Computed values

A sheet of HfZr2S6 (R-3) (2 layers) was studied in N12-SX, where its electron affinity χ equals 4.92 eV.
PdRh4Sb3Sr2 (P-4m2) was studied in r²SCAN, where its cell length a equals 4.428 Å and its unit-cell edge length c equals 10.83 Å.
Within GGA-PBEsol, Ge_P (site 2 of 2) in Al6As3GaP4 (Imm2) (1/8 substitution) is found to have a calculated largest gap near E_F of 0.794 eV and a calculated gap between the highest occupied and lowest unoccupied levels of 0.000 eV.
Fe4Ge6Hf (I-42m) was studied in r2SCAN+rVV10, where its calculated electronic band gap equals 0.36 eV.
Within HSE06+D3(BJ), VPdTe4 (Cm) is found to have a N(E) within ~0.2 eV of E_F of 0.314 states/eV per atom, a spin polarization near the Fermi level of -2.00 % and a highest spin magnetic moment among all atomic sites of 1.646 μ_B.
Cu2Sb3 (R-3c) was studied in r²SCAN, where its N(E) within ~0.2 eV of E_F equals 0.348 states/eV per atom.
Within LDA, Br4CdMn (R-3m) is found to have a highest spin magnetic moment among all atomic sites of 4.335 μ_B.
Within r²SCAN, GaNi2SbZr2 (Fdd2) is found to have a cell length a of 8.489 Å, a unit cell dimension b of 8.497 Å and a unit-cell edge length c of 11.98 Å.
Within HSE12, a two-dimensional crystal of GeInTe3 (P-31m) (thickness of 2 layers) is found to have an electron effective mass m* of 0.34 m₀.
In3GaAs4 (Cm) was studied in HSE, where its calculated largest gap near E_F equals 0.338 eV and its calculated gap between the highest occupied and lowest unoccupied levels equals 0.338 eV. In experiments on In0.75Ga0.25As (alloy, F-43m), the band gap is 0.57 eV (12 K, band-to-band photoluminescence peak).
Within PBEsol+DMFT, Al3Fe4In (Pmmm) is found to have a maximum long-time d-shell magnetic moment in the paramagnetic phase of 0.744 μ_B, a largest instantaneous d-shell moment m_inst of 1.803 μ_B and a quasi-particle mass in units of the bare band mass of 1.891.
Within r2SCAN+rVV10, a (10-10)-oriented AlF6Ir surface (R-3) (4.3 Å thick film) is found to have an electron affinity χ of 6.36 eV.
Cr_Mn in Co3FeMnNi3 (Pmmm) (1/4 substitution) was studied in r2SCAN+rVV10 (remark: doubtful: it includes the strain energy of another functional's geometry), where its substitution energy E_sub equals 1.38 eV.
Within optB88-vdW, the (100) surface of CaPdPtGe2 (I-4m2) (4.3 Å film) (remark: doubtful: it includes the strain energy of another functional's geometry) is found to have a surface energy γ of 0.96 J/m2.
Ta2VW3 (P4/mmm) was studied in r²SCAN, where its N(E) within ~0.2 eV of E_F equals 0.783 states/eV per atom.
Within r²SCAN, Au6CaZn6 (P6/mmm) is found to have a N(E) within ~0.4 eV of E_F of 0.324 states/eV per atom.
Within r²SCAN, Sn_Hf in HfN3Y2 (P-3m1) (1/4 substitution) (remark: doubtful) is found to have a substitution energy E_sub of 5.88 eV.
a (11-20)-oriented CSc2 surface (P-3m1) (9.9 Å thick film) was studied in HSE, where its electron work function equals 3.00 eV.
Sr_Te^× in O4SrTe (C2/c) (cell size N_atoms = 24) was studied in Hartree-Fock, where its net spin magnetic moment per cell equals 4 μ_B and its highest spin magnetic moment among all atomic sites equals 0.935 μ_B.
Within r2SCAN+SOC, Tl_In (site 2 of 4) in In5Rh (Pmma) (1/20 substitution) (remark: doubtful: it includes the strain energy of another functional's geometry) is found to have a substitution energy E_sub of 0.15 eV.
Within r²SCAN, Cd4PbTe5 (I4/m) is found to have a volumetric mass density of 7.304 g cm⁻³, an average distance from each atom to its closest neighbor of 3.011 Å, a cell length a of 9.698 Å, a unit-cell edge length c of 6.260 Å and an average distance between Cd and its 6 nearest neighbours of 3.069 Å.
Within r²SCAN, AlBa2Ca4Pb (P-1) is found to have a mean atomic volume of 40.4 Å3/atom.
V_Ca^× in CaGa2O4 (Fd-3m) (cell size N_atoms = 28) was studied in DD-RSH-CAM (remark: doubtful), where its calculated largest gap near E_F equals 3.431 eV.
AsCNbZr (P-3m1) was studied in PET-OMat-S (machine-learned potential), where its lowest q = 0 optical phonon frequency ν_opt (minus sign if imaginary) equals 101.8 cm⁻¹.